AlFeMnMo (F-43m, cubic) was studied in DFT (r2SCAN), where its atomic volume equals 12.3 Å3/atom. When AlN (P63mc) is measured, the volume is 10.43 Å³/atom (diffraction). 2H-AlN was studied in DFT (r2SCAN), where its atomic volume equals 10.4 Å3/atom. Within DFT (r2SCAN), CoAu5In2 (Pm) (remark: doubtful) is found to have an atomic volume of 17.8 Å3/atom. Within DFT-LDA, CaO2 (Immm, orthorhombic) is found to have an atomic volume of 12.1 Å3/atom. Al10Pt4NbTa (Cmmm, orthorhombic) was studied in r2SCAN+rVV10+SOC, where its atomic volume equals 15.1 Å3/atom. In3ZrHf2 (Cmmm, orthorhombic) was studied in DFT (PBEsol), where its atomic volume equals 21.0 Å3/atom. HfSc2Mg (R-3m, rhombohedral) was studied in PET-OMat-S (machine-learned potential), where its atomic volume equals 23.6 Å3/atom. Ruddlesden-Popper Cd2Rb3Cl7 was studied in SevenNet-l3i5 (machine-learned potential), where its atomic volume equals 31.5 Å3/atom.